Computed values

Calculations on a sheet of HfSSe (+1.6% uniaxial strain along a shortest lattice vector, other dimensions held) with LDA (remark: without LO-TO splitting) yield a top optical phonon of 310 cm-1. With MACE-MPA-0 (machine-learned potential), we obtain for ordered In₀.₅Ga₁.₅O₃ [R3, no. 146] a volume of 10.7 Å³/atom. With HSE06@PBE, we obtain for HfSnS₄ [P3̄m1, no. 164] (+1.6% isotropic strain within the (0001) plane) a computed smallest direct gap of 2.578 eV. Calculations on GaTaC₂ [P6₃mc, no. 186] (same cell size and shape as GaVC₂) with PET-OMAD-S (machine-learned potential) (remark: without LO-TO splitting) yield a top optical phonon of 879 cm-1. With r2SCAN+rVV10, we obtain for ordered Mg₀.₅Zn₀.₅O [R3̄m, no. 166] (remark: doubtful: it includes the strain energy of another functional's geometry) an energy relative to the Cm structure of -26.89 meV/atom. Calculations on wurtzite Si₀.₅Ge₀.₅ [P6₃mc, no. 186] (under uniaxial strain of +2.4% in the [112̄0] direction) with PBEsol yield a mean transverse strain of -0.468 %. With PBEsol, we obtain for MnCuGa₂ [P4/mmm, no. 123] an energy of formation of -0.10 eV/atom. With MACE-MPA-0 (machine-learned potential), we obtain for FeZnO₂ [P6̄m2, no. 187] (remark: not the ground state) an elastic constant C44 of 43.81 GPa, a Poisson's ratio (Hill average) of 0.366, a longitudinal speed of sound in a polycrystal of 5.737 km/s, a transverse speed of sound in a polycrystal of 2.634 km/s and an elastic Debye temperature of 383.4 K. With LDA, we obtain for Co₃Pt₂Ni₃ [P4mm, no. 99] an energy of formation of -0.06 eV/atom. With r2SCAN, we obtain for B-Ta2O5 [C2/c] (+2.4% biaxial strain in the (001) plane) a lattice constant a of 13.15 Å, a lattice constant b of 4.990 Å, a lattice constant c of 5.444 Å, a density of 8.463 g/cm³, a mean distance to the nearest neighbour of 1.911 Å and a shortest distance from Ta to its first shell of neighbours of 1.852 Å. In experiments on Ta2O5 (C2/c), a = 12.785, b = 4.854, c = 5.528 Å (X-ray powder diffraction, on the paper's own axes). In experiments on unstrained Ta2O5 (phase not stated), the density is 8.2 g/cm³ (given as specific gravity). With PBE, we obtain for BaCd₂PAs [P4mm, no. 99] (same cell size and shape as BaCa₂PAs) (remark: doubtful) a shear modulus (Hill average) of 8.08 GPa, a Young's modulus (Hill average) of 19.82 GPa, an elastic constant C11 of 24.93 GPa, an elastic constant C12 of -0.66 GPa, an elastic constant C13 of 9.39 GPa and an elastic constant C33 of 25.53 GPa. Calculations on ordered CsCl₀.₅Br₀.₅ [P4/mmm, no. 123] (+3.6% biaxial (001) strain at constant perpendicular cell length) with PBEsol yield an energy relative to the unstrained cell of 10.01 meV/atom and a mean in-plane stress, positive in tension of 1.299 GPa.